First-principles data

Measurements on undoped ScCuO2 (3-layer polytype, R-3m) find an optical gap of 3.88 eV (powder, UV-vis absorption spectra). At the M05 level, Y substituting for Sc in 2H-ScCuO2 in P63/mmc (1 in 8) shows a computed widest gap near the Fermi level of 4.645 eV and a computed gap between filled and empty levels of 4.645 eV.